Simulation summary

Task: estimate the r2SCAN meta-GGA result for La5Sb3 (lanthanum antimonide) (space group P63/mcm).
Answer: bulk modulus 55 GPa

Task: estimate the r2SCAN+rVV10 result for K2Li2Te5 (space group Cmcm).
Answer: bulk modulus 19 GPa

Q: What does DD-r2SCANH with spin-orbit coupling give for rock-salt YN (space group Fm-3m)?
A: The computed band gap is 1.15 eV.
In experiments on YN (Fm-3m), the band gap is 1.5 eV.

Task: estimate the HSE06 hybrid DFT result for CuPt-ordered Ga2AsP (space group R3m).
Answer: computed least direct gap 1.92 eV and computed band gap with spin-orbit coupling 1.82 eV
In the lab, Ga2AsP (alloy, F-43m) shows a band gap of 2.0 eV (300 K). In the lab, GaP0.5As0.5 (alloy, F-43m) shows a smallest direct gap of 2.04 eV (polycrystal, 1e+17 carriers per cm³, 300 K, electroreflectance).

Task: estimate the r2SCAN meta-GGA result for LaAgTe2 (space group P21/c).
Answer: net moment 0.00 μB per atom

Q: What does r2SCAN meta-GGA give for LaCoNiAs2 (lanthanum cobalt nickel arsenide) (space group I-4m2) (NSP calculation)?
A: The density is 7.72 g/cm³, the cohesive energy is 4.57 eV/atom and the states at Fermi level is 1.16 per eV per atom.

Task: estimate the r2SCAN meta-GGA result for AlZnON (space group Pmc21).
Answer: lattice thermal conductivity along a at 300 K by the Boltzmann equation in r2SCAN 29.00 W/(m K), lattice thermal conductivity along b at 300 K by the Boltzmann equation in r2SCAN 22.18 W/(m K), lattice thermal conductivity along c at 300 K by the Boltzmann equation in r2SCAN 26.31 W/(m K), free path beyond which half of the heat is carried at 300 K by the Boltzmann equation in r2SCAN 177.1 nm, mean lattice thermal conductivity with one isotope of each element at 300 K by the Boltzmann equation in r2SCAN 26.82 W/(m K) and share of the heat-carrying phonons' scattering that is by four-phonon collisions at 300 K by the Boltzmann equation in r2SCAN 8.4 %

Task: estimate the r2SCAN meta-GGA result for Fe2CoSn3 (space group Cmmm).
Answer: density 7.99 g/cm³, energy above competing phases 167 meV/atom, cohesive energy 3.89 eV/atom and states at Fermi level 0.56 per eV per atom

Q: What does derived from AMSET without the carriers' screening of phonons (r2SCAN's bands fitted to HSE06's, with spin-orbit coupling), and from the phonons' Boltzmann equation (r2SCAN) give for chalcopyrite zinc silicon diarsenide?
A: The peak figure of merit with holes at 900 K for the lattice scaled from 300 K is 0.52.

Task: estimate the perturbation theory (r2SCAN) result for MgZn7O8 (magnesium zinc oxide) (space group P3m1).
Answer: electronic permittivity, as AMSET was given it 4.1

Q: What does r2SCAN meta-GGA give for ZrTi2C (zirconium titanium carbide) (space group Cmmm)?
A: The volume is 15.9 Å³ per atom.

Q: What does G0W0@r2SCAN, with spin-orbit coupling where it matters, averaged at 300 K, over all directions give for chalcopyrite ZnSiP2 (space group I-42d)?
A: The mean electron mass by G0W0 is 0.361 mₑ.

Task: estimate the HSE06 hybrid DFT result for shortite Na2Ca2C3O9.
Answer: computed band gap 6.74 eV
Experiment gives it an optical gap of 6.05 eV (powder, UV cutoff edge in diffuse reflectance).

Q: What does Boltzmann equation in the hybrid HSE06 give for Ni2V4O9 (nickel vanadium oxide) (space group Cc) (remark: without scattering by spins)?
A: The ratio of the best direction's lattice thermal conductivity to the worst's at 300 K by the Boltzmann equation in HSE06 is 1.34, the lattice thermal conductivity in its worst direction at 300 K by the Boltzmann equation in HSE06 is 7.20 W/(m K) and the mean lattice thermal conductivity in HSE06 at 300 K is 8.53 W/(m K).

Q: What does Boltzmann equation in PBEsol give for ScP5O14 (space group Pnma) (temperature: 300)?
A: The mean width of the phonons, as a share of their frequency, at 300 K by the Boltzmann equation in PBEsol is 2.98 % and the share of the lattice thermal conductivity that is tunnelling between modes at 300 K by the Boltzmann equation in PBEsol is 38.95 %.

Q: What does r2SCAN meta-GGA give for Ga2MgGeN4 (space group I-42m)?
A: The energy of formation is -0.66 eV per atom.